Computed values

When HgTe (F-43m) is measured, the shear modulus is 14.7 GPa and the Young's modulus is 39.4 GPa (290 K, Hill average from single-crystal stiffnesses). We ran r2SCAN+rVV10 on orthorhombic HgTe (Pmmn) and found that its shear modulus of elasticity is 11 GPa and its E is 28 GPa. When AuAl3P2Te2 (P-4m2) (face: (0 0 1)) is calculated with r2SCAN+rVV10, with faces that a learned potential relaxed and DFT didn't, the E_f (5 nm NP, from slabs relaxed by MLIP, not DFT) is -0.341 eV atom⁻¹.